{"compound": "RbKPdBr4", "space_group": "Pmmm", "system": "+3.38% shear strain between [001] and [100]", "method": "LDA", "calculated Eg^dir [eV]": 1.106}
{"compound": "Sr2SbSnP", "space_group": "P21/m", "system": "on the lattice of Sr2SbSnAs", "method": "GW (G0W0 from r2SCAN)", "calculated Eg^dir [eV]": 1.354}
{"compound": "zinc-blende beryllium selenide", "space_group": "F-43m", "system": "+1.2% biaxial strain in the (111) plane", "method": "HLE17", "calculated Eg^dir [eV]": 5.003, "experiment": "unstrained BeSe (zincblende, F-43m): smallest direct gap 5.5 eV (direct gap at zone centre)"}
{"compound": "SeTe2", "space_group": "P1", "system": "+1% biaxial strain in the (001) plane", "method": "r2SCAN+D3(BJ)", "calculated Eg^dir [eV]": 0.598}
{"compound": "YSbO2S", "space_group": "P3m1", "method": "HSE06", "calculated Eg^dir [eV]": 3.395}
{"compound": "rock-salt baria", "space_group": "Fm-3m", "system": "+1.2% biaxial strain in the (001) plane", "method": "EV93", "calculated Eg^dir [eV]": 2.409, "experiment": "unstrained BaO (NaCl type, Fm-3m): smallest direct gap 3.98 eV (single crystal, 2 K, direct gap at X point)"}
{"compound": "MgCdSSe", "space_group": "P3m1", "method": "AM05", "calculated Eg^dir [eV]": 1.788}
{"compound": "chalcopyrite BeSnAs2", "space_group": "I-42d", "method": "mBJ", "calculated Eg^dir [eV]": 1.422}
{"compound": "TeO2", "space_group": "Fdd2", "system": "+3% biaxial strain in the (001) plane", "method": "HSE06", "calculated Eg^dir [eV]": 4.855, "experiment": "unstrained TeO2 (alpha-TeO2 (paratellurite), P41212): smallest direct gap 3.79 eV (powder, diffuse reflectance spectroscopy)"}
{"compound": "Ca3PtO4", "space_group": "I4/mmm", "method": "DD-r2SCANH", "calculated Eg^dir [eV]": 4.574}
{"compound": "magnesium boronitride", "space_group": "P4/mmm", "system": "-1.2% uniaxial strain along [110]", "method": "rSCAN", "calculated Eg^dir [eV]": 0.849}
{"compound": "lutetium scandium oxide", "space_group": "P21/m", "method": "HSE06", "calculated Eg^dir [eV]": 5.793}
{"compound": "Ti3S4Se2", "space_group": "Cm", "method": "HSE06", "remark": "doubtful", "calculated Eg^dir [eV]": 0.549}
{"compound": "GaAl2N3", "space_group": "P3m1", "method": "PBEsol+D3(BJ)", "calculated Eg^dir [eV]": 3.052, "experiment": "GaAl2N3 (alloy, P63mc): band gap 4.87 eV (film, optical transmittance and reflectance)"}
{"compound": "BeCd3S4", "space_group": "P-43m", "method": "M08-HX", "calculated Eg^dir [eV]": 4.864}
{"compound": "Mg2Zn5STe6", "space_group": "R3m", "system": "on the lattice of Cd2Zn5STe6", "method": "LC-ωPBE+SOC", "calculated Eg^dir [eV]": 5.748}
{"compound": "BSi2As", "space_group": "I-42d", "system": "+1.5% biaxial strain in the (001) plane", "method": "HSE06", "calculated Eg^dir [eV]": 0.605, "strain-induced change in total energy [meV per atom]": 5.268, "mean in-plane normal stress in the tension-positive convention [GPa]": 3.412}
{"compound": "fluorite cadmium difluoride", "method": "DD-RSH-CAM", "calculated Eg^dir [eV]": 8.844, "experiment": "smallest direct gap 8.4 eV"}
{"compound": "rutile germanium(IV) oxide", "system": "+2.25% shear strain between [001] and [110]", "method": "MS1", "calculated Eg^dir [eV]": 2.172, "experiment": "unstrained GeO2 (rutile, P42/mnm): band gap 4.6 eV"}
{"compound": "K2Li2PbO4", "space_group": "C2/m", "method": "ωB97X", "calculated Eg^dir [eV]": 8.200}
{"compound": "zirconium monosilicide", "space_group": "F-43m", "method": "HSEsol", "calculated Eg^dir [eV]": 0.404}
{"compound": "CdBe2Zn2Se5", "space_group": "R3m", "method": "PBEsol", "calculated Eg^dir [eV]": 1.373}
{"compound": "CsRb3Cl8", "space_group": "Cm", "method": "DSH", "calculated Eg^dir [eV]": 4.976}
{"compound": "MgGaInSe2Te2", "space_group": "C2", "method": "r2SCAN", "calculated Eg^dir [eV]": 1.636}
{"compound": "Mg2CdHgTe4", "space_group": "Pm", "method": "DD-r2SCANH", "calculated Eg^dir [eV]": 1.824}
{"compound": "Sr2Ca2Bi2S", "space_group": "I4/mmm", "system": "-4.5% uniaxial strain along [001]", "method": "MN12-SX", "calculated Eg^dir [eV]": 1.559}
{"compound": "Sr4Sb2O", "space_group": "I4mm", "system": "-2% uniaxial strain along [001]", "method": "MN12-SX", "calculated Eg^dir [eV]": 1.732}
{"compound": "cadmium monosulfide", "space_group": "R3m", "system": "+1.5% biaxial strain in the (0001) plane", "method": "PBEsol", "calculated Eg^dir [eV]": 1.032, "experiment": "unstrained CdS (hexagonal, P63mc): band gap 2.42 eV"}
{"compound": "YSH", "space_group": "P63/mmc", "system": "-1% biaxial strain in the (11-20) plane", "method": "GLLB-SC", "calculated Eg^dir [eV]": 3.727}
{"compound": "Ba2Lu2O5", "space_group": "P4/mmm", "system": "at 8 GPa", "method": "HSE06", "calculated Eg^dir [eV]": 3.567}
{"compound": "GaAl2BP4", "space_group": "P3m1", "method": "DD-r2SCANH", "calculated Eg^dir [eV]": 1.595}
{"compound": "indium orthotantalate", "space_group": "Cmmm", "system": "+1.5% biaxial strain in the (001) plane", "method": "DD-RSH-CAM", "calculated Eg^dir [eV]": 4.995}